Calculated properties

[SCAN] intermetallic YTaPt2 [Amm2] (remark: doubtful: it includes the strain energy of another functional's geometry): heat of formation = -1.0 eV atom⁻¹
[PBEsol] CoPt2NiSi2 [R3m]: heat of formation = -0.2 eV atom⁻¹
[r²SCAN] gallium aluminum antimonide (Ga6AlSb7) [R3] (remark: doubtful: it includes the strain energy of another functional's geometry): heat of formation = -0.2 eV atom⁻¹
[PBEsol] strontium scandium indium carbide (Sr3Sc3In2C2) [P-4m2]: heat of formation = -0.1 eV atom⁻¹
[PBEsol] ruthenium tungsten nitride (RuWN2) [P3m1] (remark: doubtful: it includes the strain energy of another functional's geometry): heat of formation = 0.0 eV atom⁻¹
[PET-OMat-S (machine-learned potential)] iridium nickel silicide (IrNi3Si4) [R3]: heat of formation = -0.4 eV atom⁻¹
[PBEsol] lithium strontium nitride (LiSrN) [P42/mmc]: heat of formation = -0.8 eV atom⁻¹
[PBEsol] tantalum titanium platinum silicide (TaTi2PtSi4) [Pmmm]: heat of formation = -0.5 eV atom⁻¹
[PBE+D3(BJ)] ReMo3S8 [P-6m2]: heat of formation = -0.9 eV atom⁻¹
[PBE] Au4PdIn2Sn [Pmm2]: heat of formation = -0.1 eV atom⁻¹
[PBE] titanium vanadium oxide (TiVO4) [Pmc21]: heat of formation = -2.7 eV atom⁻¹
[PBE] HfSSe, freestanding sheet (remark: doubtful: it includes the strain energy of another functional's geometry): heat of formation = -1.3 eV atom⁻¹
[r²SCAN] VTaO2Se2 [Cmmm] (remark: doubtful: it includes the strain energy of another functional's geometry): heat of formation = -1.7 eV atom⁻¹
[LDA] δ′-niobium nitride, relaxed from the NiAs structure type (remark: doubtful: it includes the strain energy of another functional's geometry): heat of formation = -1.4 eV atom⁻¹; vs experiment: NbN (phase not stated): formation enthalpy = -59 kcal/mol, or -1.28 eV/atom (298 K)
[PBE] NaInTe2 [I4/mcm] (remark: doubtful: it includes the strain energy of another functional's geometry): heat of formation = -0.6 eV atom⁻¹
[PW91] chromium dioxide [Pbcn] (remark: doubtful: it includes the strain energy of another functional's geometry): heat of formation = -2.0 eV atom⁻¹; vs experiment: CrO2 (P42/mnm): formation enthalpy = -598 kJ/mol (298 K)
[r2SCAN+rVV10] 2H-tantalum disulfide (remark: doubtful: it includes the strain energy of another functional's geometry): heat of formation = -1.3 eV atom⁻¹; vs experiment: formation enthalpy = -1.223 eV/atom (powder, Kubaschewski's thermochemical tables)
[PBE] wurtzite manganese mononitride (remark: doubtful: it includes the strain energy of another functional's geometry): heat of formation = -0.3 eV atom⁻¹
[PBEsol] Ge2Sn9C [P3m1]: heat of formation = 0.4 eV atom⁻¹
[PBE+U] EuPrCoGa7 [P4mm]: heat of formation = -0.4 eV atom⁻¹
[MACE-MPA-0 (machine-learned potential)] Al5PAs2Sb2 [Cm]: heat of formation = -0.4 eV atom⁻¹
[MACE-MPA-0 (machine-learned potential)] L21 MnPd2Sb: heat of formation = -0.4 eV atom⁻¹
[LDA] copper zinc oxide (CuZn3O4) [P3m1] (remark: doubtful: it includes the strain energy of another functional's geometry): heat of formation = -1.4 eV atom⁻¹
[PBEsol] Al4PAs3 [Pmm2]: heat of formation = -0.5 eV atom⁻¹
[PBE] barium iron iodide (Ba2FeI6) [Fm-3m] (remark: doubtful: it includes the strain energy of another functional's geometry): heat of formation = -1.2 eV atom⁻¹
[LAK] intermetallic LiAg2Sn [Pm-3m] (remark: doubtful: it includes the strain energy of another functional's geometry): heat of formation = 0.0 eV atom⁻¹
[PBE] KTO [Amm2]: heat of formation = -2.7 eV atom⁻¹; vs experiment: KTaO3 (perovskite, Pm-3m): formation enthalpy = -1408 kJ/mol (powder, calorimetry)
[SCAN] intermetallic TaW4Mo3 [Cmmm] (remark: doubtful: it includes the strain energy of another functional's geometry): heat of formation = 0.0 eV atom⁻¹
[PBEsol] InGaPAs [Pmm2]: heat of formation = -0.3 eV atom⁻¹
[SevenNet-0 (machine-learned potential)] lithium scandium aluminum oxide (Li2ScAlO4) [P-3m1]: heat of formation = -2.6 eV atom⁻¹
[vdW-DF-C09] cadmium zinc selenide (CdZnSe2) [R-3m] (remark: doubtful: it includes the strain energy of another functional's geometry): heat of formation = -0.5 eV atom⁻¹
[r²SCAN] Si2CGe [P3m1] (remark: doubtful: it includes the strain energy of another functional's geometry): heat of formation = 0.3 eV atom⁻¹